First-principles data

Task: estimate the r2SCAN+SOC result for Cu2LiAsS4 (I-42m, no. 121).
Answer: volume per atom 18.8 Å³/atom

Task: estimate the DFT (PBEsol) result for intermetallic CaSc2Ni3 (P4/mmm, no. 123).
Answer: volume per atom 16.5 Å³/atom

Task: estimate the DFT (PBEsol) result for Tl2HSBr (P4mm, no. 99) (in the Tl2HSI lattice) (remark: without LO-TO splitting).
Answer: highest optical phonon frequency at Γ 2532 cm-1

Task: estimate the r2SCAN meta-GGA result for Mn3ZnS2Te2 (R3m) (remark: not the ground state).
Answer: largest on-site spin moment 4.521 μB

Task: estimate the DFT (PBEsol) result for rutile germanium dioxide (applied [001]–[100] shear of +1.8%).
Answer: E_strained − E_unstrained 1.352 meV/atom and shearing stress 2.549 GPa

Task: estimate the HSE06 hybrid DFT result for scandium gallium aluminum nitride (Sc3GaAl2N6) (P3m1, no. 156) (remark: without LO-TO splitting).
Answer: highest optical phonon frequency at Γ 802 cm-1

Task: estimate the DFT (PBEsol) result for NaKSe (R-3m).
Answer: calculated Eg^dir 1.520 eV

Q: What does rMS-RPBEl give for Sr2Au (I4/mmm) (remark: doubtful)?
A: The average DOS within approximately ±0.2 eV of the Fermi level is 0.834 states/eV per atom.

Task: estimate the DFT (PBEsol) result for Al2CuNiPt2Ti2 (P-4m2, no. 115).
Answer: average DOS within approximately ±0.2 eV of the Fermi level 0.645 states/eV per atom

Task: estimate the r2SCAN meta-GGA result for W3Al (Pm-3n).
Answer: ν (Hill average) 0.259, polycrystalline longitudinal sound velocity 5.523 km s⁻¹, aggregate shear-wave velocity VS 3.148 km s⁻¹ and θD from the mean sound velocity 418.6 K

As measured, NbCaNO2 (alloy, Pnma) has a band gap of 2.1 eV (optical absorption edge).
Task: estimate the DFT (PBEsol) result for NbCaNO2 (P4mm, no. 99).
Answer: calculated bandgap 1.54 eV

Q: What does DFT (PBEsol) give for Al2InAs2Sb (Pm, no. 6) (remark: without LO-TO splitting)?
A: The highest optical phonon frequency at Γ is 348 cm-1.